Crystal  Symmetry  System  experiment  Theory  Remark  Result
Mn₂PAs  Pmn2₁, #31  neutral vacant As site (Va_As), 32-atom cell, chemical potentials of the pure elements  -  DFT-r2SCAN  doubtful: it includes the strain energy of another functional's geometry  formation enthalpy 1.59 eV
ScAg3As2O8  C2/m  N substituting for O (site 1 of 3), 1 in 16  -  r2SCAN+rVV10  -  total magnetization of the cell 1 Bohr magnetons; largest on-site spin moment 0.626 Bohr magnetons
LuBi₂O₄At  P4/mmm, #123  Mg-for-Bi substitution (Mg_Bi), substitution level 1/8  -  DFT-PBEsol  doubtful  total magnetization of the cell 0.333 Bohr magnetons; largest on-site spin moment 0.082 Bohr magnetons
24R-carborundum  -  -  band gap 2.73 eV (24-layer polytype, optical)  PBE0  -  computed maximum bandgap in the neighbourhood of the Fermi energy 3.346 eV; computed occupied-unoccupied gap 3.346 eV
W₂AgCuAl₈  P312, #149  neutral vacant Al site (Va_Al) (next to 1 Ag, 8 Al, 1 Cu and 2 W), 36-atom cell, chemical potentials of the pure elements  -  DFT-HSE06  doubtful: it includes the strain energy of another functional's geometry  formation enthalpy 1.95 eV
Sr4Pt2Cd6Al5Ga3  Fmm2  -  -  DFT-HSE06  -  computed Eg 0.00 eV
Na3PuO4  Fmmm  neutral Na interstitial, 32-atom cell  -  DFT-PBEsol  -  total magnetization of the cell 13 Bohr magnetons; largest on-site spin moment 2.862 Bohr magnetons
La₄AgZn₃  P4/mmm, #123  Mg-for-Ag substitution (Mg_Ag), substitution level 1/4  -  DFT-HSE06  -  substitutional energy 0.38 eV
Pt2SSe3  P3m1  neutral H interstitial, 24-atom cell  -  rev-vdW-DF2  -  electronic density of states near the Fermi level (within about 0.4 eV) 0.266 states/eV per atom
Ti₄AgC₃  P6₃/mmc, #194  -  -  DFT-r2SCAN  -  E_f -0.83 eV atom⁻¹
LaRuNAs  P4/nmm  -  -  PET-OMat-S (machine-learned potential)  -  minimum optical phonon frequency ω_min at the Γ point (imaginary modes negative) 71.38 cm-1
Na₂TlPO₄  I4̄2m, #121  -  -  MS0  -  conduction-band effective mass 0.67 m_e
HfSnS2Se2  C2/m  In substituting for Sn (next to 4 S and 2 Se), 1 in 4  -  rVV10  doubtful: it relaxed to a cell whose proportions differ from the given one's by over 8%  total magnetization of the cell 0.865 Bohr magnetons; largest on-site spin moment 0.166 Bohr magnetons
Sc₂GeTe₄  C2/m, #12  -  -  DFT-HSE06  -  computed maximum bandgap in the neighbourhood of the Fermi energy 0.848 eV; computed occupied-unoccupied gap 0.848 eV
Sr₄TiCoO₈  Cmmm, #65  neutral vacant O site (Va_O) (next to 1 Co), supercell of 28 atoms  -  SOGGA  -  total magnetization of the cell 1.998 Bohr magnetons; largest on-site spin moment 1.433 Bohr magnetons
Ru₄RhAl₅  P4/m, #83  -  -  DFT-r2SCAN  -  E_f -0.82 eV atom⁻¹